Computed values

## VPtGa in Cmcm, uniaxial [010] strain of -3%
PBEsol results
magnetic moment: 0.00 μB/atom

## Sb2CrO2S3 in I4/mmm, ferromagnetic configuration
rev-vdW-DF2 results
magnetic moment: 0.34 μB/atom

## KReBr6 in R-3, -1% (0001) biaxial strain
OFR2 results
magnetic moment: 0.25 μB/atom

## Cu2MnF6 in C2/m
r2SCAN results
magnetic moment: 0.33 μB/atom

## Fe3Cu4 in R3, +3% (10-10) biaxial strain
HSE06 results
magnetic moment: 1.31 μB/atom

## Hf4Cr3C2N5 in R3m
PBEsol results
magnetic moment: 0.40 μB/atom

## manganese(II) selenide in P63/mmc
r2SCAN results
remark: not the ground state; doubtful: it relaxed to a cell whose proportions differ from the given one's by over 8%
magnetic moment: 2.50 μB/atom

## CoPt2Ni9 in P4/mmm, uniaxial [100] strain of +1.6%
r2SCAN results
magnetic moment: 0.79 μB/atom

## ReNiSn in F-43m, using the MnNiSn cell parameters
PBEsol results
magnetic moment: 0.72 μB/atom

## W2VS5Te in P3m1, using the W2ZrS5Te cell parameters
HSE06+D3(BJ) results
magnetic moment: 0.12 μB/atom

## ZrCoNi6 in P4/mmm
MN15-L results
magnetic moment: 0.53 μB/atom

## Fe3Pt2Pd3 in P-4m2, using the Fe3Pt2Ni3 cell parameters
r2SCAN results
magnetic moment: 1.37 μB/atom

## cobalt in Fm-3m
HSE06 results
magnetic moment: 1.80 μB/atom
measured: saturation moment per atom 1.7 μB (close-packed cubic)

## PdNi3 in I4/mmm
r2SCAN results
magnetic moment: 0.67 μB/atom
measured: Ni0.75Pd0.25 (alloy, Fm-3m): saturation moment per atom 0.59 μB

## Y5Rh2O12 in C2/m, at p = 16 GPa
r2SCAN+rVV10 results
magnetic moment: 0.16 μB/atom

## Eu6Pt2Au in P-31m
LDA (VWN) results
magnetic moment: 4.65 μB/atom

## CaLa2MnO6 in R-3
vdW-DF-cx results
magnetic moment: 0.30 μB/atom

## U2PN2 in I4/mmm
r2SCAN results
magnetic moment: 0.60 μB/atom

## IrCo2PdGa4 in C2/m, R-3m order
HSE06 results
magnetic moment: 0.34 μB/atom

## LaMnNP in P4/nmm
PBEsol results
magnetic moment: 0.36 μB/atom

## VOF2 in C2/c
PBEsol results
magnetic moment: 0.25 μB/atom

## AgP2VS6 in P2/c
BEEF-vdW results
magnetic moment: 0.20 μB/atom

## FeIr3 in I4/mmm
LDA results
magnetic moment: 0.56 μB/atom

## MoVS2Se2 in P-6m2
rev-vdW-DF2 results
magnetic moment: 0.12 μB/atom